According to MS-PBEl, Mg3NbAu4 [P4/mmm] (+1% biaxial strain in the (001) plane) (remark: doubtful: the k-mesh, or the interpolation on it, may be too coarse) has a density of states within about 0.2 eV of the Fermi energy of 0.398 states/eV per atom.
According to r²SCAN+rVV10, Co5 Ru1 [P-62m, no. 189] has a density of states within about 0.2 eV of the Fermi energy of 0.927 states/eV per atom, a degree of spin polarisation around E_F of -45.48 % and a maximum site-projected spin moment of 1.931 Bohr magnetons.
At the mBEEF level, Ge2 Mo1 Si4 Ta2 [C2, no. 5] (pressure: 12 GPa) shows a density of states within about 0.2 eV of the Fermi energy of 0.307 states/eV per atom.
According to DFT-PBEsol, Ag1 Cu4 Ni1 Sn2 [Pm, no. 6] (biaxially strained by +1% in the (010) plane) has a density of states within about 0.2 eV of the Fermi energy of 0.391 states/eV per atom, an E_strained − E_unstrained of 1.339 meV per atom and a direction-averaged in-plane stress σ_ip (positive for tension) of 1.575 GPa.
At the DFT (r2SCAN) level, GaSnBi2 [Fm-3m] shows a density of states within about 0.2 eV of the Fermi energy of 0.611 states/eV per atom.
At the DFT-PBEsol level, Mo4 Ni1 Pt2 Rh1 [Amm2, no. 38] shows a density of states within about 0.2 eV of the Fermi energy of 0.994 states/eV per atom.
According to hybrid DFT (HSE06), Ca1 Ni4 Sb2 [R-3m, no. 166] has a density of states within about 0.2 eV of the Fermi energy of 0.387 states/eV per atom.
According to HSE12s, RuCuAl4 [C2/m] has a density of states within about 0.2 eV of the Fermi energy of 0.181 states/eV per atom.
At the SCAN level, Ni3 Pt1 Si2 [P-6m2, no. 187] shows a density of states within about 0.2 eV of the Fermi energy of 0.536 states/eV per atom.
At the M06-SX level, Ga2AlN2P [P3m1] (at 15 GPa) shows a density of states within about 0.2 eV of the Fermi energy of 0.048 states/eV per atom.
According to LAK, Hf1 Ni2 Si2 [I4/mmm, no. 139] (-0.75% strain applied along the [100] axis) has a density of states within about 0.2 eV of the Fermi energy of 0.505 states/eV per atom.
According to LDA+SOC, γ′-Ni3Al [Pm-3m] has a density of states within about 0.2 eV of the Fermi energy of 1.099 states/eV per atom, a maximum site-projected spin moment of 0.163 Bohr magnetons and a largest orbital moment magnitude on any atom of 0.012 Bohr magnetons. Experimentally, it has an ordered moment of 0.075 μB (cubic Cu3Au type (L1_2), for Ni, magnetisation).
According to DFT (LDA), VNb2S3Se3 [P3m1] (on the lattice of TaNb2S3Se3) has a density of states within about 0.2 eV of the Fermi energy of 0.666 states/eV per atom, a degree of spin polarisation around E_F of 5.59 % and a maximum site-projected spin moment of 0.818 Bohr magnetons.
At the TPSS level, N3 Nb1 Ta1 Ti1 [P3m1, no. 156] shows a density of states within about 0.2 eV of the Fermi energy of 0.445 states/eV per atom.
According to GFN1-xTB (tight binding), C1 Ge1 Si1 [Ima2, no. 46] has a density of states within about 0.2 eV of the Fermi energy of 0.409 states/eV per atom.
According to DFT (r2SCAN), Mo1 Ni7 [Fm-3m, no. 225] (biaxially strained by -3% in the (001) plane) has a density of states within about 0.2 eV of the Fermi energy of 1.003 states/eV per atom, a degree of spin polarisation around E_F of -31.59 %, a maximum site-projected spin moment of 0.879 Bohr magnetons, an E_strained − E_unstrained of 18.18 meV per atom and a direction-averaged in-plane stress σ_ip (positive for tension) of -9.317 GPa.
According to DFT (r2SCAN), Au3 Ge1 La4 [Pmm2, no. 25] has a density of states within about 0.2 eV of the Fermi energy of 0.849 states/eV per atom, a Voigt–Reuss–Hill shear modulus of 18.46 GPa, a modulus of elasticity (Hill average) of 50.72 GPa, a polycrystalline Poisson's ratio ν (Hill average) of 0.374, a longitudinal acoustic velocity (polycrystalline average) of 3.174 km/s and a polycrystalline transverse sound velocity of 1.425 km/s.
At the DFT (LDA) level, Pb3 Y1 [Pm-3m, no. 221] (with the lattice vectors of CaPb3) (remark: doubtful) shows a density of states within about 0.2 eV of the Fermi energy of 0.534 states/eV per atom and a mean magnitude of the group velocity on the Fermi surface of 5.983 10⁵ m/s.
At the DFT (r2SCAN) level, ScGa2Al2 [I4/mmm] (on the lattice of YbGa2Al2) shows a density of states within about 0.2 eV of the Fermi energy of 0.531 states/eV per atom, a c11 of 63.24 GPa, a c12 of 65.96 GPa, a c13 of 44.45 GPa, a c33 of 132.6 GPa and a c44 of -5.70 GPa.
At the DFT (LDA) level, Ti2Ga [Cmcm] (+3% shear strain between [001] and [100]) (remark: doubtful: the average over energy may be far from the value at the Fermi level itself, and can even change the other way) shows a density of states within about 0.2 eV of the Fermi energy of 1.047 states/eV per atom.
According to hybrid DFT (HSE06), Ag1 Ni3 [I4/mmm, no. 139] (remark: doubtful: the run may have ended in a false, metastable or unconverged electronic or spin state) has a density of states within about 0.2 eV of the Fermi energy of 0.313 states/eV per atom, a degree of spin polarisation around E_F of -26.20 % and a maximum site-projected spin moment of 0.927 Bohr magnetons.
According to DFT (r2SCAN), Sr2TiOsO6 [Fm-3m] has a density of states within about 0.2 eV of the Fermi energy of 0.516 states/eV per atom, a Voigt–Reuss–Hill shear modulus of 98.55 GPa, a modulus of elasticity (Hill average) of 253.9 GPa, a c11 of 363.1 GPa, a c12 of 118.2 GPa and a c44 of 85.20 GPa.
At the DFT-PBEsol level, Sr2CoWO6 [Fm-3m] (+1.6% biaxial strain in the (001) plane, other dimensions held) shows a density of states within about 0.2 eV of the Fermi energy of 0.441 states/eV per atom, a degree of spin polarisation around E_F of -99.29 %, a maximum site-projected spin moment of 2.596 Bohr magnetons, an E_strained − E_unstrained of 6.135 meV per atom and a direction-averaged in-plane stress σ_ip (positive for tension) of 5.148 GPa. In the lab, unstrained Sr2CoWO6 (P21/c) shows an ordered moment of 2.35 μB (powder, for Co, 4 K, neutron diffraction).
According to MS-B86bl, C1 Ga1 V3 [Pm-3m, no. 221] (with the lattice vectors of Ti3GaC) has a density of states within about 0.2 eV of the Fermi energy of 0.767 states/eV per atom, a degree of spin polarisation around E_F of 36.98 % and a maximum site-projected spin moment of 1.372 Bohr magnetons.